Measurements on PdMnSb (F-43m) find a volume of 20.16 Å³/atom (diffraction). tetragonal PdMnSb (I4̄m2) was studied in LAK (remark: not the ground state), where its mean atomic volume equals 21 Å³ per atom.
rhombohedral ordered Mg₀.₅Hg₀.₅Te (R3m) was studied in DFT-PBEsol, where its frequency of the lowest Γ-point optical mode (negative values denote imaginary frequencies) equals 25.80 cm-1.
monoclinic ordered Si₀.₅Ge₂.₅N₄ (Pm) (under biaxial strain of -0.8% in the (001) plane) was studied in DFT-r2SCAN (remark: doubtful), where its orientationally averaged effective hole mass (harmonic average) equals 4.920 mₑ.
Experiment gives ZrN (Fm-3m) a C44 of 138 GPa (295 K, neutron scattering), a Poisson's ratio of 0.22 (sound velocity) and a Debye temperature of 515 K (calorimetric). Within optB88-vdW, rock-salt ZrN (Fm-3m) is found to have a single-crystal elastic constant C44 of 115.7 GPa, a VRH Poisson's ratio of 0.255, a longitudinal acoustic velocity (polycrystalline average) of 7.942 km s⁻¹, a polycrystalline transverse sound velocity of 4.555 km s⁻¹ and an elastic Debye temperature θD of 655.5 K.
Pb3S2Te (P-3m1) was studied in DFT-PBE (remark: without LO-TO splitting), where its highest Γ-point phonon frequency equals 212 cm-1.
Within DFT-PBE, orthorhombic FePtNi (Imm2) is found to have a net spin moment of 1.3 μB/atom.
orthorhombic Bi₄O₄TeSe (Cmmm) (-1% [010] uniaxial strain) was studied in DFT-r2SCAN, where its E_strain equals 0.747 meV atom⁻¹ and its axial stress under uniaxial loading (tensile positive) equals -1.017 GPa.
orthorhombic ordered GeS₀.₅Se₀.₅ (Pmn2₁) was studied in TASK, where its orientationally averaged effective hole mass (harmonic average) equals 0.300 mₑ.
When SbSI (paraelectric orthorhombic Pnma) is measured, the band gap is 1.89 eV (single crystal, 300 K, optical absorption spectroscopy). Within GW (G0W0 from PBE), SbSI (P21/m) is found to have a theoretical VBM–CBM gap of 2.0 eV.
hexagonal RbPb₂PBr₂ (P6̄m2) (+2% biaxial strain in (0001), no Poisson relaxation) was studied in DFT-PBEsol, where its E_strain equals 4.768 meV atom⁻¹ and its direction-averaged in-plane stress σip (positive for tension) equals 1.230 GPa.
Within WC, orthorhombic ordered Ta₀.₅Nb₀.₅N (Imm2) is found to have a N(E) within ~0.2 eV of EF of 0.077 states/eV per atom.
cubic K₂InBiI₆ (Fm3̄m) (under 4.5 GPa pressure) was studied in rVV10, where its theoretical VBM–CBM gap equals 0.0 eV.
Within PBE+D3(BJ), trigonal Hf₂ZrS₆ (P3̄m1) is found to have a static relative permittivity of 33.
Measurements on MnBi (NiAs type, P63/mmc) find a saturation moment per atom of 1.98 μB (annealed above 200 C). Within RPBE, hexagonal manganese bismuth (MnBi) (P6₃/mmc) (AFM, alternating (101̄0) planes) is found to have a net spin moment of 0.0 μB/atom.
monoclinic ordered Zr₀.₅Ti₀.₅Se₂ (P2/m) (under biaxial strain of +2.4% in the (100) plane) was studied in PBE+D3(BJ), where its N(E) within ~0.2 eV of EF equals 0.182 states/eV per atom, its E_strain equals 9.492 meV atom⁻¹ and its direction-averaged in-plane stress σip (positive for tension) equals 2.843 GPa.
Experimentally, YAl2Si2 (P-3m1) has a band gap of 0 eV (CaAl2Si2 type, a metal, no gap). trigonal YAl₂Si₂ (P3̄m1) was studied in DFT-r2SCAN, where its theoretical VBM–CBM gap equals 0.0 eV.
Within PBE+D3(BJ), mitrofanovite Pt3Te4 (R-3m) (+1.6% biaxial strain in the (0001) plane, other dimensions held) is found to have a mean nearest-neighbour (NN) spacing of 2.669 Å, a minimum distance from Te to its nearest neighbors of 2.636 Å and a longest Te–neighbour distance in the first coordination sphere of 2.713 Å.
In the lab, BiOBr (P4/nmm) shows a band gap of 2.87 eV. tetragonal bismuth oxybromide (P4/nmm) was studied in HSE06@PBE, where its theoretical VBM–CBM gap equals 3.1 eV.
Within DFT-PBEsol, hexagonal Ba₃ReH₇ (P6₃/mmc) (in the unit cell of Sr₃ReH₇) is found to have a theoretical lowest direct bandgap of 0.495 eV.
Within DFT-PBE, monoclinic Pt₄Zn₃Ga₃ (P2/m) is found to have a formation energy per atom of -0.5 eV atom⁻¹.
orthorhombic Li₂CoCl₄ (Cmmm) was studied in DFT-PBE, where its frequency of the lowest Γ-point optical mode (negative values denote imaginary frequencies) equals 98.08 cm-1.
tetragonal GeMgSeTe (P4/mmm) was studied in DFT-PBEsol (remark: without LO-TO splitting), where its highest Γ-point phonon frequency equals 257 cm-1.
tetragonal LaFeSi (P4/nmm) was studied in DFT-PBE, where its mean atomic volume equals 20 Å³ per atom.
In experiments on CsCl (Pm-3m), the band gap is 8.3 eV (CsCl type, mostly low-temperature values). alpha-CsCl (Pm-3m) was studied in PBE0@PBE, where its theoretical lowest direct bandgap equals 7.077 eV.
Within PET-OMAD-S (machine-learned potential), monoclinic ordered In₀.₆Al₀.₄As₀.₈Sb₀.₂ (Cm) is found to have a mean atomic volume of 27 Å³ per atom.
Within vdW-DF-cx, MgAg6 (I4/mmm) is found to have a mean atomic volume of 17 Å³ per atom.
orthorhombic YScAlN₃ (Imm2) was studied in DFT-PBEsol, where its orientationally averaged effective hole mass (harmonic average) equals 0.417 mₑ.
monoclinic GeCSi₆ (Cm) was studied in DFT-r2SCAN, where its N(E) within ~0.2 eV of EF equals 0.071 states/eV per atom.
Within revPBE, cubic CoTi (Pm3̄m) is found to have a net spin moment of 0.4 μB/atom.
Within PET-MAD-S 1.6 (machine-learned potential), monoclinic ordered ZnGe₀.₅Si₀.₅N₂ (Pc) (+2.4% [001] uniaxial strain) is found to have an E_strain of 5.516 meV atom⁻¹ and an axial stress under uniaxial loading (tensile positive) of 6.928 GPa.
orthorhombic ordered MoSe₁.₅Te₀.₅ (Imm2) (under biaxial strain of -3% in the (010) plane) was studied in rev-vdW-DF2, where its orientationally averaged effective hole mass (harmonic average) equals 0.659 mₑ, its E_strain equals 25.38 meV atom⁻¹ and its direction-averaged in-plane stress σip (positive for tension) equals -6.416 GPa.
TaW2MoS8 (Pmm2) was studied in DFT-PBE (remark: doubtful: it includes the strain energy of another functional's geometry), where its formation energy per atom equals -0.9 eV atom⁻¹.